Benchmark for ErNi2B2C (I4/mmm)

### Lattice constant c
| source | value | notes |
|---|---|---|
| lab | 10.5 Å | tetragonal, single crystal, 11B-enriched, approximate |
| lab | 10.558 Å | 295 K, neutron diffraction |
| DFT-PBEsol | 10.31 Å | calculated |

### Band gap
| source | value | notes |
|---|---|---|
| lab | 0 eV | a metal, no gap |
| DFT-PBEsol | 0.00 eV | calculated |

### Net moment
| source | value | notes |
|---|---|---|
| lab | 1.333 μB | saturation moment per atom, single crystal, 2 K, magnetisation |
| lab | 0.055 μB | saturation moment per atom, weak ferromagnetic component, superconducting state |
| DFT-PBEsol | 0.418 μB/atom | calculated |

### Lattice constant a
| source | value | notes |
|---|---|---|
| lab | 3.502 Å | 295 K, neutron diffraction |
| lab | 3.5 Å | tetragonal, single crystal, 11B-enriched, approximate |
| DFT-PBEsol | 3.489 Å | calculated |